{"formula": "tetragonal Mg5ZnO6", "sg": "No. 115", "case": "substitutional P impurity at the O site (site 1 of 3), 1/12 substitution", "xc": "mBJ", "theoretical largest energy gap near the Fermi level [eV]": 2.381, "theoretical E_LUMO − E_HOMO [eV]": 2.381}
{"formula": "Mg2Sn2PAs3", "sg": "C2", "case": "Bi substituting for Sn, 1 in 8", "xc": "hybrid DFT (HSE06)", "theoretical largest energy gap near the Fermi level [eV]": 0.538, "theoretical E_LUMO − E_HOMO [eV]": 0.000}
{"formula": "Cs2AgAs", "sg": "Cmcm", "case": "neutral Ag vacancy, 32-atom cell", "xc": "DFT-PBEsol", "remark": "doubtful: the moment doesn't fit the electron count, so bands are partly filled on this k-mesh", "theoretical largest energy gap near the Fermi level [eV]": 0.796, "theoretical E_LUMO − E_HOMO [eV]": 0.000}
{"formula": "wolframite indium tantalate", "sg": "No. 13", "xc": "hybrid DFT (HSE06)", "theoretical largest energy gap near the Fermi level [eV]": 5.341, "theoretical E_LUMO − E_HOMO [eV]": 5.341}
{"formula": "tetragonal InAl3P4", "sg": "No. 115", "xc": "r²SCAN+D3(BJ)-ATM", "theoretical largest energy gap near the Fermi level [eV]": 1.853, "theoretical E_LUMO − E_HOMO [eV]": 1.853}
{"formula": "triclinic Hg2Zn6Se5STe2", "sg": "No. 1", "case": "near configuration", "xc": "SCAN0", "theoretical largest energy gap near the Fermi level [eV]": 1.914, "theoretical E_LUMO − E_HOMO [eV]": 1.914}
{"formula": "rhombohedral Sr3CoPtO6", "sg": "No. 167", "case": "substitutional Fe impurity at the Co site, 1/4 substitution", "xc": "SOGGA", "remark": "doubtful: the run may have ended in a false, metastable or unconverged electronic or spin state", "theoretical largest energy gap near the Fermi level [eV]": 0.890, "theoretical E_LUMO − E_HOMO [eV]": 0.000}
{"formula": "trigonal WMoS2Se2", "sg": "No. 156", "case": "substitutional Sb impurity at the Se site (next to 3 Mo), 1/8 substitution", "xc": "TPSS", "remark": "doubtful: the moment doesn't fit the electron count, so bands are partly filled on this k-mesh", "theoretical largest energy gap near the Fermi level [eV]": 0.760, "theoretical E_LUMO − E_HOMO [eV]": 0.000, "expt.": "WMoS2Se2 (alloy, P63/mmc): optical gap = 1.74 eV (nanostructure, UV-Vis absorbance)"}
{"formula": "tetragonal Sr4PbS5", "sg": "No. 139", "case": "substitutional Sb impurity at the S site (next to 6 Sr), 1/25 substitution", "xc": "DFT-PBEsol", "theoretical largest energy gap near the Fermi level [eV]": 1.043, "theoretical E_LUMO − E_HOMO [eV]": 0.000}
{"formula": "monoclinic ScAs3S6", "sg": "No. 11", "case": "substitutional P impurity at the S site (site 2 of 6), 1/24 substitution", "xc": "PBE0-1/3", "theoretical largest energy gap near the Fermi level [eV]": 1.948, "theoretical E_LUMO − E_HOMO [eV]": 1.948, "net spin magnetic moment per cell [μ_B]": 1, "maximum atom-resolved spin moment [μ_B]": 0.343}
{"formula": "orthorhombic Zn2VO4", "sg": "No. 74", "xc": "DFT (r2SCAN)", "theoretical largest energy gap near the Fermi level [eV]": 0.562, "theoretical E_LUMO − E_HOMO [eV]": 0.562}
{"formula": "orthorhombic magnesium orthosilicate", "sg": "No. 36", "case": "substitutional Zn impurity at the Mg site (4-fold site), 1/12 substitution", "xc": "DFT-PBEsol", "theoretical largest energy gap near the Fermi level [eV]": 4.149, "theoretical E_LUMO − E_HOMO [eV]": 4.149, "expt.": "undoped Mg2SiO4 (forsterite, Pnma): optical gap = 7.5 eV (single crystal, onset of absorption, possibly excitonic, band gap may be higher, optical transmission)"}
{"formula": "orthorhombic BeCd4Te5", "sg": "No. 44", "case": "neutral Te monovacancy (next to 2 Be and 2 Cd), 30-atom simulation cell", "xc": "GW (G0W0@r²SCAN)", "theoretical largest energy gap near the Fermi level [eV]": 2.090, "theoretical E_LUMO − E_HOMO [eV]": 2.090}
{"formula": "Sc2InAl2N5", "sg": "Imm2", "case": "neutral In-on-Sc antisite (site 2 of 2), 50-atom cell", "xc": "r²SCAN+D3(BJ)", "theoretical largest energy gap near the Fermi level [eV]": 1.989, "theoretical E_LUMO − E_HOMO [eV]": 1.989}
{"formula": "monoclinic Cd8Se5Te3", "sg": "No. 6", "case": "substitutional Cl impurity at the Se site (site 1 of 5), 1/10 substitution", "xc": "hybrid DFT (HSE06)", "theoretical largest energy gap near the Fermi level [eV]": 0.991, "theoretical E_LUMO − E_HOMO [eV]": 0.000}
{"formula": "rhombohedral KIrS2", "sg": "No. 160", "case": "substitutional As impurity at the S site (site 1 of 2), 1/14 substitution", "xc": "hybrid DFT (HSE06)", "theoretical largest energy gap near the Fermi level [eV]": 1.825, "theoretical E_LUMO − E_HOMO [eV]": 0.000}
{"formula": "triclinic YSc6InSiN7", "sg": "No. 1", "case": "well-separated dopants", "xc": "hybrid DFT (HSE06)", "theoretical largest energy gap near the Fermi level [eV]": 0.257, "theoretical E_LUMO − E_HOMO [eV]": 0.000}
{"formula": "3R β-CuCNS", "sg": "R3m", "case": "Mn substituting for Cu, 1 in 8", "xc": "DFT (LDA)", "theoretical largest energy gap near the Fermi level [eV]": 1.060, "theoretical E_LUMO − E_HOMO [eV]": 0.000, "expt.": "CuCNS (β, R3m): optical gap = 3.6 eV (p-type, absorption edge at 345 nm, diffuse reflectance)"}
{"formula": "rhombohedral gallium(II) sulfide", "sg": "No. 166", "case": "substitutional Al impurity at the Ga site, dopant: Al, 25%", "xc": "DSH", "theoretical largest energy gap near the Fermi level [eV]": 2.765, "theoretical E_LUMO − E_HOMO [eV]": 2.765, "expt.": "GaS (3-layer polytype, R-3m): band gap = 2.55 eV (film, room-temperature photoluminescence)"}
{"formula": "Cd3Zn3SSe5", "sg": "P3m1", "case": "neutral Se vacancy (site 3 of 5), 36-atom cell", "xc": "hybrid DFT (HSE06)", "remark": "doubtful", "theoretical largest energy gap near the Fermi level [eV]": 1.807}
{"formula": "rhombohedral MnB2TiO6", "sg": "No. 148", "xc": "r²SCANh", "theoretical largest energy gap near the Fermi level [eV]": 2.866, "theoretical E_LUMO − E_HOMO [eV]": 2.866, "maximum atom-resolved spin moment [μ_B]": 4.494}
{"formula": "monoclinic sulfur trioxide", "sg": "No. 14", "case": "substitutional Ni impurity at the S site, 1/8 substitution", "xc": "hybrid DFT (HSE06)", "theoretical largest energy gap near the Fermi level [eV]": 3.880, "theoretical E_LUMO − E_HOMO [eV]": 2.267, "net spin magnetic moment per cell [μ_B]": 2, "maximum atom-resolved spin moment [μ_B]": 0.868}
{"formula": "monoclinic Ag3HfF7", "sg": "No. 8", "case": "substitutional Cl impurity at the F site (site 2 of 5), dopant: Cl, 7.14%", "xc": "hybrid DFT (HSE06)", "theoretical largest energy gap near the Fermi level [eV]": 3.262, "theoretical E_LUMO − E_HOMO [eV]": 3.262}
{"formula": "RbCrCl3", "sg": "P-1", "case": "neutral Cr vacancy (4-fold site), 30-atom cell", "xc": "GAM", "remark": "not the ground state; doubtful", "theoretical largest energy gap near the Fermi level [eV]": 1.096}